According to PBEsol, tetragonal Co9PtFe2 [No. 123] has a density of states within about 0.4 eV of the Fermi level of 1.198 states/eV per atom, a spin polarisation near the Fermi level of -37.14 % and a largest spin moment on one atom of 2.449 μB.
According to PET-MAD-S 1.6 (machine-learned potential), tetragonal Al2NiRu [No. 123] (+1% biaxial strain in the (110) plane) has an energy relative to the unstrained cell of 2.985 meV/atom and a mean in-plane stress, positive in tension of 3.712 GPa.
At the PBE level, tetragonal AlFe2HfSb [No. 99] shows a volume of 17 Å³/atom.
According to MACE-MPA-0 (machine-learned potential), monoclinic Al4Ni3Pt [No. 6] has a volume of 13 Å³/atom.
According to GFN1-xTB (tight binding), monoclinic GeSi2N4 [No. 9] has an electron effective mass of 0.70 m_e.
Measurements on Si3N4 (trigonal, P31c) at ambient pressure find a density of 3.17 g/cm³. Measurements on Si3N4 (α, P31c) at ambient pressure find a = 7.748, c = 5.618 Å (298 K). At the PBE level, α-trisilicon tetranitride (at 6 GPa) shows a lattice constant a of 7.765 Å, a lattice constant c of 5.631 Å, a density of 3.169 g/cm³, a mean distance to the nearest neighbour of 1.732 Å, a shortest distance from Si to its first shell of neighbours of 1.725 Å and a longest distance from Si to its first shell of neighbours of 1.752 Å.
According to LDA, WMoSe2Te2 [P-6m2] has an electron effective mass of 0.70 m_e.
According to LDA, TiNbGe2 [Cmmm] (+1.2% shear strain between [010] and [001]) has a density of states within about 0.2 eV of the Fermi level of 0.544 states/eV per atom.
According to HSE06@PBE, monoclinic ordered Ge0.5Si0.5O2 [No. 5] (-1.5% uniaxial strain along [001]) has a calculated band gap of 6.0 eV.
According to SCAN, CoPt2Si6 [Immm] (remark: doubtful: it includes the strain energy of another functional's geometry) has a formation energy of -0.5 eV/atom.
At the GFN1-xTB (tight binding) level, tetragonal ordered AlP0.8As0.2 [No. 82] (-3% biaxial strain in the (001) plane, other dimensions held) shows an energy relative to the unstrained cell of 20.26 meV/atom and a mean in-plane stress, positive in tension of -5.423 GPa.
Experiment gives TaBiBa2O6 (R-3) a band gap of 3.2 eV (film, 40 nm, optical absorption). At the PBE0@PBE level, rhombohedral double perovskite TaBiBa2O6 shows a calculated band gap of 4.4 eV.
According to PBE, trigonal CuPtCo [No. 156] (+1.5% biaxial strain in the (0001) plane) has a density of states within about 0.2 eV of the Fermi level of 1.032 states/eV per atom, a mean Fermi velocity of 3.355 10⁵ m/s, a spin polarisation near the Fermi level of -63.77 %, a largest spin moment on one atom of 1.810 μB, an energy relative to the unstrained cell of 7.329 meV/atom and a mean in-plane stress, positive in tension of 5.605 GPa.
At the PET-OMat-S (machine-learned potential) level, rhombohedral GaIn2As2P5 [No. 160] shows a formation energy of 0.0 eV/atom.
At the r2SCAN level, CsCl-type LiPd shows a density of states within about 0.2 eV of the Fermi level of 0.298 states/eV per atom and a mean Fermi velocity of 8.294 10⁵ m/s.
According to PBE, monoclinic TiNiNa2O4 [No. 10] (+1.5% biaxial strain in the (100) plane) (remark: doubtful) has a hole mass (harmonic mean over directions) of 1.353 m_e.